Computed values

## Hf3Mo3C2N4 (P-3m1, #164), at 5 GPa
PBEsol results
calculated E_gap: 0.00 eV

## BaCaRuO4 (I4mm, #107)
HSE06 results
calculated E_gap: 0.00 eV

## Cd2SSe, two-dimensional structure
PBE results
conduction band minimum below the vacuum level: 4.39 eV

## WCrO6 (Pmm2, #25), on the lattice of WMoO6
r2SCAN results
remark: doubtful
N(E) within ~0.2 eV of EF: 0.187 states/eV per atom

## Li4RuCoO6 (C2, #5)
PBE+U results
V/N: 8.7 Å^3/atom

## Al4PAs3 (Cm, #8)
PBE results
V/N: 22.8 Å^3/atom

## Sc2AlGa3N6 (Cm, #8)
PBE results
effective mass of electrons: 0.22 mₑ

## Ga3AlN2P2 (P3m1, #156), +2% biaxial strain in the (11-20) plane, other dimensions held
PBE results
N(E) within ~0.2 eV of EF: 0.093 states/eV per atom

## B2 LaAg
PBE+D3 results
V/N: 27.7 Å^3/atom
lab value: volume 26.58 Å³/atom (diffraction)

## SnS (Fm-3m), on the lattice of SnSe
MACE-MPA-0 (machine-learned potential) results
isotropic shear modulus μ (Hill approximation): 21.12 GPa
aggregate Young's modulus Y (VRH): 53.02 GPa
single-crystal elastic constant C11: 78.51 GPa
single-crystal elastic constant C12: 14.84 GPa
single-crystal elastic constant C44: 15.96 GPa
polycrystalline Poisson's ratio ν (Hill average): 0.255
lab value: unstrained SnS (Pnma): shear modulus 14.5 GPa (ultrasonic pulse echo), Young's modulus 39.6 GPa (ultrasonic pulse echo), Poisson's ratio 0.251 (polycrystal, 97% dense, ultrasonic longitudinal and transverse speeds)

## HfC (Fm-3m, #225), on the lattice of NbC
PBE results
B0: 378 GPa
lab value: unstrained HfC (Fm-3m): bulk modulus 242 GPa (room-temperature experiment of Brown et al. 1966)

## Cu2InAlO4 (P-6m2, #187), at 4 GPa
PBE+D3 results
calculated minimum vertical band gap: 1.080 eV

## PbCdSe2 (P-6m2, #187)
r²SCAN+rVV10 results
V/N: 34.5 Å^3/atom

## K2Sr8Si3S5 (Fmm2, #42), at 0.5 GPa
PBE results
remark: doubtful: the average over energy may be far from the value at the Fermi level itself, and can even change the other way
N(E) within ~0.4 eV of EF: 0.470 states/eV per atom

## PbGe5C2 (P3m1, #156)
GFN1-xTB (tight binding) results
V/N: 18.9 Å^3/atom

## Cd2MgS2Se (P3m1, #156)
PBE results
single-crystal elastic constant C33: 84.93 GPa
single-crystal elastic constant C44: 14.54 GPa